DFT results

DFT (r2SCAN) predicts that TaZrSi (I4/mmm, No. 139) has a cell length a of 3.847 Å, a c-axis lattice parameter of 14.73 Å, a crystal density of 9.147 g/cm^3 and an avg. NN distance r_NN of 2.753 Å.

PBEsol+DMFT gives Cu6Pd2Pt (C2/m, No. 12) a maximum long-time d-shell magnetic moment in the paramagnetic phase of 0.000 μB, a largest instantaneous d-shell moment m_inst of 0.576 μB and an effective mass enhancement of 1.006.

MN12-SX gives InAl3P2SbAs (Cm) (-1% biaxial strain in the (100) plane) a calculated band gap E_g of 1.5 eV.

CHGNet 0.3.0 (machine-learned potential) predicts that GaRuCl6 (R-3, No. 148) (under biaxial strain of -3% in the (0001) plane) has a volume per atom of 21 Å^3/atom.

DFT-PBEsol predicts that Mn2Cd2SeTe3 (P3m1, No. 156) (using the Cd2Zn2SeTe3 cell parameters) has a density of states N(E) averaged over approximately E_F ± 0.2 eV of 0.261 states/eV per atom, a spin polarization near the Fermi level of -80.82 % and a largest local spin magnetic moment μ_spin of 4.178 μB.

DFT-PBEsol predicts that IrCoLaAsP (C222, No. 21) has a calculated band gap E_g of 0.0 eV.

hybrid DFT (HSE06) gives Bi2NiMn6 (P-62m, No. 189) (remark: not the ground state; doubtful: it relaxed to a cell whose proportions differ from the given one's by over 8%) a formation energy of 0.0 eV/atom.

DFT (r2SCAN) predicts that Ti4CoAg3 (P4/mmm) has a formation energy of 0.0 eV/atom.

Experimentally, CuNbO3 (C2/m) has a volume of 13.54 Å³/atom (diffraction). DFT (LDA) predicts that CuNbO3 (R-3) has a volume per atom of 11 Å^3/atom.

LMBJ gives vanadium pentoxide (P-1, No. 2) (remark: doubtful) a hole effective mass (harmonic mean over directions) of 3.443 mₑ.

PET-OMat-S (machine-learned potential) gives PdIr2CoGe4 (Pm, No. 6) a bulk modulus B of 155 GPa.

DFT-PBEsol gives AgLuO2 (P6_3/mmc, No. 194) a volume per atom of 15 Å^3/atom.

PET-OMAD-S (machine-learned potential) predicts that rhombohedral MoLu6O12 has a VRH shear modulus G of 48.73 GPa, a VRH Young's modulus of 127.8 GPa, a C11 of 186.2 GPa, a C12 of 94.74 GPa, a C13 of 72.18 GPa and a C33 of 171.8 GPa.

BEEF-vdW gives Ni2Co7Y3 (R-3m, No. 166) a net spin moment of 0.6 Bohr magnetons per atom.

SCAN+rVV10 gives Ba2NiP2 (I4/mmm) (at 3 GPa) a spin polarization near the Fermi level of -66.53 % and a largest local spin magnetic moment μ_spin of 0.977 μB.

PBEsol+DMFT gives Pd2RhFe5 (I4/mmm, No. 139) a calculated band gap E_g of 0.0 eV.

SCAN predicts that SnPd5Ge (P4/mmm, No. 123) (remark: doubtful: it includes the strain energy of another functional's geometry) has a formation energy of -0.6 eV/atom.

MACE-MPA-0 (machine-learned potential) gives ZrGe (Pnma) (at 4 GPa) a volume per atom of 18 Å^3/atom.

DFT-PBEsol predicts that Ru2Mo3V4 (P-3m1, No. 164) has a density of states N(E) averaged over approximately E_F ± 0.2 eV of 0.706 states/eV per atom.

SevenNet-l3i5 (machine-learned potential) gives TaGaBa2O6 (Fm-3m, No. 225) a lowest zone-center optical phonon frequency (negative if imaginary) of 121.8 cm-1.

Experiment gives unstrained Y4Ba3O9 (R3) a band gap of 5.59 eV (powder, diffuse reflectance). hybrid DFT (HSE06) predicts that Y4Ba3O9 (R3, No. 146) (under biaxial strain of +1.2% in the (0001) plane) has a calculated band gap E_g of 4.9 eV.

DFT (r2SCAN) gives C11b AlCr2 (ε = +2% along [100], all other strain components zero) a calculated band gap E_g of 0.0 eV.

hybrid DFT (HSE06) gives AsIn2AlO6 (R3, No. 146) (remark: doubtful: it includes the strain energy of another functional's geometry) a formation energy of -1.8 eV/atom.

r2SCAN-L predicts that Pd7Ta (C2/m, No. 12) (remark: doubtful: it includes the strain energy of another functional's geometry) has a formation energy of -0.3 eV/atom.

HISS gives CH7P7O4 (Pc, No. 7) ((100) in-plane biaxial strain of +2%, no out-of-plane cell relaxation) a calculated lowest direct band-gap energy E_dir of 2.500 eV and a hole effective mass (harmonic mean over directions) of 1.563 mₑ.

MACE-MPA-0 (machine-learned potential) gives Al4Pt2CoTa (P4/mmm, No. 123) a formation energy of -0.6 eV/atom.

DFT-PBEsol gives TaAg2LiSe4 (I-4, No. 82) (-3% strain applied along the [100] axis) a volume per atom of 25 Å^3/atom.

MACE-MPA-0 (machine-learned potential) predicts that Ag4Zn2Sn2SOTe6 (Cm) has a bulk modulus B of 39 GPa.

GFN1-xTB (tight binding) predicts that AlGa4In3P8 (Pm, No. 6) ([100]–[010] shear strain: +4.5%) has a ΔE vs. the undeformed cell of 3.504 meV atom⁻¹ and a tangential stress of 1.070 GPa.

HISS predicts that C6H21GaN3P (Cc, No. 9) has a calculated lowest direct band-gap energy E_dir of 6.560 eV.

EAM (force field) gives NiPd2Co3 (Imma, No. 74) (remark: doubtful: it relaxed to a cell whose proportions differ from the given one's by over 8%) a lowest zone-center optical phonon frequency (negative if imaginary) of 94.20 cm-1.

DFT-PBEsol gives Ga2Al4AsBi5 (P3m1, No. 156) a lowest zone-center optical phonon frequency (negative if imaginary) of 15.84 cm-1.